Simulation summary

Task: estimate the optB88-vdW result for neutral V(Ge) (site 7 of 11) in Ge11Si in P1 (24-site supercell, μ_Si at the Si-rich limit) (remark: doubtful).
Answer: formation enthalpy 2.0 eV

Task: estimate the r2SCAN result for Zr2Ti2CrN5 in Immm.
Answer: magnetic moment 0.3 Bohr magnetons per atom

Q: What does r2SCAN give for F(O) (6-fold site) in BaPbSn2O6 in Amm2 (16.7% F doping)?
A: The a is 8.852 Å, the b-axis lattice constant is 5.894 Å, the unit cell dimension c is 5.921 Å, the average distance from the dopant site to its 2 nearest neighbors is 2.362 Å and the ΔV/V (per-atom volumes) is 10.94 %.

Task: estimate the PW91 result for a (10-10) film of PdTe2 (about 11 Å thick).
Answer: calculated bandgap 0.0 eV

Task: estimate the AM05 result for neutral V(In) in a sheet of InTe (36-site supercell, μ_Te at the Te-rich limit) (remark: doubtful: it includes the strain energy of another functional's geometry).
Answer: formation enthalpy 1.4 eV

Task: estimate the PBEsol result for P(O) (site 3 of 3) in TlVO3 in Pbcm (1-in-24 replacement).
Answer: energy of substitution 4.6 eV

Q: What does r2SCAN give for a (110) slab of TiMoGe2Si2 in F222 (slab thickness = 6.3 Å)?
A: The work function Φ is 4.3 eV.

Q: What does PBEsol give for S(N) (site 2 of 3) in Zr6CN5 in P-3m1 (20% S doping)?
A: The N(E) within ~0.4 eV of EF is 0.350 states/eV per atom.

Q: What does PBE give for the (11-20) surface of PbSi2 in P3m1 (4.2 Å film)?
A: The IP is 4.9 eV.

Q: What does revPBE give for Hf2V2GeSi in P4mm?
A: The N(E) within ~0.4 eV of EF is 0.483 states/eV per atom.

As measured, InSb (F-43m) has an electron affinity of 4.69 eV.
Task: estimate the PBE result for a (10-10) slab of wurtzite InSb in P63mc (slab thickness = 12.2 Å).
Answer: electron affinity 4.1 eV

Task: estimate the r2SCAN result for Mg3ZnCl8 in P1.
Answer: crystallographic density Dx 2.128 g/cc, ⟨dNN⟩ 2.310 Å, a 6.226 Å, b-axis lattice constant 6.594 Å, unit cell dimension c 8.020 Å and Zn–neighbour distance averaged over the 4 closest atoms 2.274 Å

Q: What does SevenNet-0 (machine-learned potential) give for SnSiO4 in I41/amd?
A: The cell volume per atom is 11 A^3/atom.

Q: What does PBE give for β-HfNI (remark: doubtful: it includes the strain energy of another functional's geometry)?
A: The formation energy from the elements is -1.5 eV atom⁻¹.

Q: What does LDA give for an ultrathin sheet of TiCrCl6 in R3 (2-layer stack)?
A: The largest single-site spin moment (m_max) is 2.859 μ_B.

Task: estimate the PBEsol result for a (001) slab of CuZr2 in I4/mmm (slab thickness = 16.6 Å).
Answer: E_surf 2.3 J/m2

As measured, GaAl2N3 (alloy, P63mc) has a band gap of 4.87 eV (film, optical transmittance and reflectance).
Task: estimate the HSE06@PBE result for the (11-20) surface of GaAl2N3 in P3m1 (9.4 Å film).
Answer: calculated direct band gap 3.519 eV

Measurements on bulk TlInTe2 (I4/mcm) find a band gap of 0.86 eV (indirect).
Q: What does HSE06@PBE give for a (101) slab of tetragonal TlInTe2 (slab thickness = 10.9 Å)?
A: The calculated bandgap is 1.4 eV.

Q: What does PBEsol give for a (100) slab of matlockite-type PbFBr (slab thickness = 8.3 Å)?
A: The ⟨dNN⟩ is 2.535 Å, the separation of the film's two opposite outermost atomic planes is 6.603 Å and the shortest interatomic distance is 2.258 Å.

Experiment gives Si0.5Ge0.5 (alloy, amorphous) an optical gap of 1.45 eV (film, hydrogenated a-Si,Ge:H, about 50 at.% Ge, glow discharge, Tauc plot).
Q: What does HSE06@PBE give for neutral Ge(Si) in SiGe in R-3m (supercell of 64 atoms)?
A: The calculated maximum gap around the Fermi energy is 1.024 eV and the calculated HOMO-LUMO energy gap ΔEHL is 1.024 eV.

Task: estimate the PBEsol result for a (110) film of RuNiAl2 (about 10 Å thick).
Answer: N(E) within ~0.2 eV of EF 0.526 states/eV per atom

Task: estimate the r2SCAN+rVV10 result for an ultrathin sheet of Ge2Sb4SeTe7 in Cm (2-layer stack) (remark: doubtful).
Answer: work function Φ 4.3 eV

Q: What does PET-OMat-S (machine-learned potential) give for a (110) slab of CrCo2 in I4/mmm (slab thickness = 10.4 Å)?
A: The E_surf is 2.8 J/m2.

Task: estimate the PBE+D3(BJ) result for neutral B(P) in AlBNP in P-6m2 (biaxial ε∥ = +1.5%, (0001) plane in the ordered lattice's basis, cell size 48 atoms).
Answer: mean radial displacement of the defect's first coordination shell (positive outward) -0.137 Å and maximum host-atom displacement 0.137 Å